| formula | symmetry | case | functional | remark | result | measured |
|---|---|---|---|---|---|---|
| monoclinic RuZr₅N₅ | C2/m | +3% uniaxial deformation along [100] | r²SCAN | doubtful | strain energy E_s 5.930 meV per atom | - |
| trigonal GaBN₂ | P3m1 | biaxially strained by +2% in the (0001) plane, cell otherwise fixed | G0W0+BSE | - | 589 nm refractive index with excitonic contributions included 2.396 | - |
| hexagonal TiMo₂TaS₈ | P6̄m2 | - | r²SCAN+D3(BJ) | - | length of lattice vector a 3.246 Å; unit cell dimension c 24.40 Å; theoretical density 5.051 g/cm^3; avg. NN distance r_NN 2.423 Å; smallest first-neighbour distance of sulfur 2.409 Å; distance from sulfur to the furthest atom in its first coordination sphere 2.448 Å | - |
| monoclinic Ru₅Pt₃ | C2/m | - | PBEsol | - | enthalpy of formation 0.06 eV/atom | - |
| MgZnGa2Al2O8 | Imm2 | -1.5% biaxial strain in the (001) plane | r²SCAN | doubtful | orientationally averaged effective hole mass (harmonic average) 1.677 mₑ | - |
| WSi2 | Cmcm | - | r²SCAN | - | average volume per atom 13.7 Å^3/atom | WSi2 (I4/mmm): volume 13.48 Å³/atom (diffraction) |
| CaReSb2 | P4/nmm | on the lattice of CaMnSb2 | r²SCAN | - | avg. NN distance r_NN 2.951 Å; avg. NN distance at the Re site (4 neighbors) 2.704 Å | - |
| monoclinic AgCuSnTe₃ | P2₁/m | -1.6% uniaxial deformation along [100] | r²SCAN | - | distance from tin to the furthest atom in its first coordination sphere 3.083 Å; avg. transverse strain ε_T 0.389 % | - |
| rhombohedral H₄GeNBr₃ | R3 | with the lattice vectors of H₄GeNCl₃ | LDA | - | calculated minimum vertical band gap 1.620 eV | - |
| tetragonal TaAg₂Al₅ | I4/mmm | - | AM05 | - | N(E) within ~0.2 eV of E_F 0.318 states/eV per atom | - |
| hexagonal Zr₂AlO | P6₃/mmc | with the lattice vectors of Ti₂AlO | MACE-MPA-0 (machine-learned potential) | - | compression modulus 296 GPa | - |
| monoclinic sodium hydrogen selenide (NaHSe) | P2₁/m | [001], [010] shear strain component = +0.75% | HISS | - | CBM effective mass 0.29 mₑ | - |